Computed values

Task: estimate the r2SCAN result for Ni₂TiAl in No. 225.
Answer: V/N 12.5 Å3/atom

Task: estimate the B3LYP result for alpha-zinc molybdenum oxide.
Answer: unit-cell parameter a 7.058 Å, unit-cell edge length b 8.512 Å, unit-cell edge length c 10.043 Å, lattice angle α 99.52 °, β 106.03 ° and unit-cell parameter γ 102.28 °

Q: What does vdW-DF-cx give for skutterudite rhodium triantimonide?
A: The unit-cell parameter a is 9.275 Å.
Experiment gives it a = 9.226 Å (skutterudite).

Q: What does r2SCAN+rVV10 give for alpha-arsenic(III) telluride in No. 12?
A: The K0 is 26 GPa.
As measured, As2Te3 (C2/m) has a bulk modulus of 24 GPa (powder, high-pressure X-ray diffraction).

Task: estimate the AM05 result for fluorite-type lutetium dihydride in No. 225.
Answer: unit-cell parameter a 4.971 Å
When it is measured, a = 5.033 Å (cubic fluorite-type, powder).

Q: What does PBE give for red bronze KMo₃O₉ in No. 12?
A: The magnetic moment is 0.00 μB/atom.

Task: estimate the HSE06, corrected for spin-orbit coupling result for OsSb2 in Pnnm.
Answer: E_f -0.15 eV/atom
Measurements on it find a formation enthalpy of -22.2 kJ/mol (powder, high-temperature direct synthesis calorimetry).

Task: estimate the r2SCAN result for NaVSi₂O₆ pyroxene.
Answer: K0 125 GPa
Experimentally, it has a bulk modulus of 114.7 GPa (single crystal, single-crystal XRD in diamond-anvil cell to 11 GPa).

Q: What does r2SCAN0 give for cubic lanthanum(III) oxide?
A: The V/N is 18.2 Å3/atom.
Measurements on it find a volume of 18.62 Å³/atom (diffraction).

Task: estimate the SCAN result for rhombohedral titanium(III) fluoride.
Answer: spin contribution to the Ti magnetic moment 0.72 μB

Q: What does B3LYP give for lead tetraborate (PbB₄O₇) in No. 31?
A: The computed smallest direct band-gap energy Eg,dir is 6.63 eV.

Task: estimate the r2SCAN+D4 result for spinel disodium tungstate.
Answer: E_f -2.36 eV/atom
In the lab, Na2WO4 (Fd-3m) shows a formation enthalpy of -1547 kJ/mol.

Q: What does HSE06 give for InNbO4 in P2/c?
A: The computed smallest direct band-gap energy Eg,dir is 5.03 eV.

Task: estimate the r2SCANh result for zinc dibromide (ZnBr₂) in No. 142.
Answer: V/N 31.3 Å3/atom
When ZnBr2 (I41/acd) is measured, the volume is 29.42 Å³/atom (diffraction).

Q: What does vdW-DF3-opt2 give for Nb₂CAs MAX phase in No. 194?
A: The isotropic shear modulus is 126 GPa, the Young's modulus (isotropic average) is 315 GPa, the ν (polycrystalline) is 0.254, the elastic constant C11 is 342 GPa, the elastic constant C12 is 116 GPa and the elastic constant C13 is 166 GPa.

Q: What does r2SCAN give for rock-salt cadmium(II) oxide?
A: The transverse sound velocity is 2.55 km/s.